Calculated properties

At the r²SCAN level, In3Ga4BN8 [P3m1, no. 156] shows a calculated Eg (direct) of 0.628 eV. At the r²SCAN level, Si2CN4 [Aea2] shows a calculated Eg (direct) of 4.966 eV. At the PBEsol level, Ba2BiTaO6 [R-3] (+3.6% shear strain between [1-100] and [0001]) shows a calculated Eg (direct) of 2.448 eV. In experiments on Ba2BiTaO6 (R-3), the band gap is 3.2 eV (film, 40 nm, optical absorption). At the HSE06 level, La3NbO7 [Cmcm, no. 63] (+0.8% axial strain in the [010] direction) shows a calculated Eg (direct) of 4.625 eV, an energy difference ΔE with respect to the unstrained lattice of 0.344 meV atom⁻¹ and a stress along the uniaxial loading direction (positive for tension) of 1.146 GPa. At the HSE06 level, Y4S3O4 [Amm2] (at 1.5 GPa) shows a calculated Eg (direct) of 3.247 eV. According to r2SCAN+D3(BJ), ZrPt2Se6 [C2/m, no. 12] has a calculated Eg (direct) of 1.003 eV. According to HSE06, Ga7P2Bi4Sb [R3m, no. 160] (remark: doubtful) has a calculated Eg (direct) of 0.267 eV. At the DSH level, Mg2CdZnS4 [P3m1, no. 156] (biaxially strained by +2.4% in the (0001) plane, cell otherwise fixed) shows a calculated Eg (direct) of 3.625 eV. According to HSE06, zinc-blende gallium(III) nitride (-1.6% axial strain in the [110] direction) has a calculated Eg (direct) of 3.036 eV, a mh* (harmonic average over directions) of 0.448 m_0, an energy difference ΔE with respect to the unstrained lattice of 2.870 meV atom⁻¹ and a stress along the uniaxial loading direction (positive for tension) of -5.001 GPa. Experiment gives unstrained GaN (zincblende, F-43m) a band gap of 3.3 eV (0 K, direct). Experiment gives unstrained GaN (zincblende, wurtzite) a hole mass of 0.6 m_e (300 K). At the HSE06+D3 level, CH7P7O4 [Pc, no. 7] (+2% equibiaxial strain in (100)) shows a calculated Eg (direct) of 2.151 eV, a mh* (harmonic average over directions) of 1.501 m_0, an energy difference ΔE with respect to the unstrained lattice of 0.306 meV atom⁻¹ and a ⟨σ∥⟩ (tension positive) of 0.401 GPa. At the TM level, Pb2NaCuS2F2 [P-4m2, no. 115] shows a calculated Eg (direct) of 1.349 eV. At the DD-PBE0 level, SOBr2 [P21/c, no. 14] (under 1 GPa pressure) shows a calculated Eg (direct) of 3.958 eV. At the HSE06+D3 level, carbon diselenide [Pnma, no. 62] shows a calculated Eg (direct) of 3.437 eV. According to HSE06+D3(BJ), MgAl2HfO6 [P-3m1, no. 164] has a calculated Eg (direct) of 3.749 eV and a median energy of optical transitions of 12.53 eV. According to revM11, Ga3B3P2Sb4 [Cm, no. 8] has a calculated Eg (direct) of 5.092 eV. According to B3LYP, YScTl2Se4 [P2/m] has a calculated Eg (direct) of 2.064 eV.